First-principles data

With PET-OMAD-S (machine-learned potential), we obtain for rubidium scandium oxide (RbScO2) (P6_3/mmc) (remark: without LO-TO splitting) a highest zone-center phonon of 594 cm⁻¹.
Calculations on Cd2OTe (I-42d) (-1.5% (001) biaxial strain) with DFT-r2SCAN yield an energy relative to the unstrained cell of 1.353 meV/atom and a mean in-plane stress, positive in tension of -0.623 GPa.
With DFT-PBEsol, we obtain for the Hf-W-Al compound Hf2WAl3 (R-3m) (+1.5% uniaxial strain parallel to [0001]) a volume of 17 Å³ per atom.
Calculations on Sr3AsFBr2 (P4/mmm) with PET-MAD-S 1.6 (machine-learned potential) yield a shear modulus (Hill average) of 21.07 GPa, a Young's modulus (Hill average) of 51.89 GPa, an elastic constant C11 of 83.45 GPa, an elastic constant C12 of 10.54 GPa, an elastic constant C13 of 7.22 GPa and an elastic constant C33 of 73.88 GPa.
With optB88-vdW, we obtain for barium strontium tungsten oxide (Ba2SrWO6) (Fm-3m) a formation energy of -3.2 eV per atom.
With r²SCAN+SOC, we obtain for the Li-Zn-Ga-Mg compound LiZn2GaMg (I-4m2) a calculated band gap of 0.0 eV.
Calculations on the Ba-Mg-Cu compound BaMg2Cu2 (I4/mmm) (uniaxial ε_[001] = +1.5%, ε⊥ = 0) with DFT-HSE06 yield a lowest optical phonon at the zone centre (negative if imaginary) of 86.79 cm⁻¹.
Calculations on cadmium tantalum oxide (CdTa2O6) (C2/m) with DFT-HSE06 yield a calculated band gap of 5.4 eV.
Calculations on potassium platinum sulfide (K2PtS2) (Immm) (+1% (010) biaxial strain) with DFT-PBEsol yield a volume of 24 Å³ per atom. Experimentally, unstrained K2PtS2 (Immm) has a volume of 23.82 Å³/atom (diffraction).
With DFT-r2SCAN, we obtain for La2Cu3Ge (Pmm2) (on the lattice of La2Zn3Ge) a phonon-limited resistivity at 300 K of 62 μΩ cm.
Calculations on the Ta-Ru-Pt-Co compound Ta2Ru2PtCo3 (C2/m) with PET-OMat-S (machine-learned potential) yield a volume of 14 Å³ per atom.
Calculations on tantalum oxide (Ta2O5) (Cmmm) (relaxed from Cmmm) with DFT-r2SCAN (remark: without LO-TO splitting) yield a highest zone-center phonon of 859 cm⁻¹.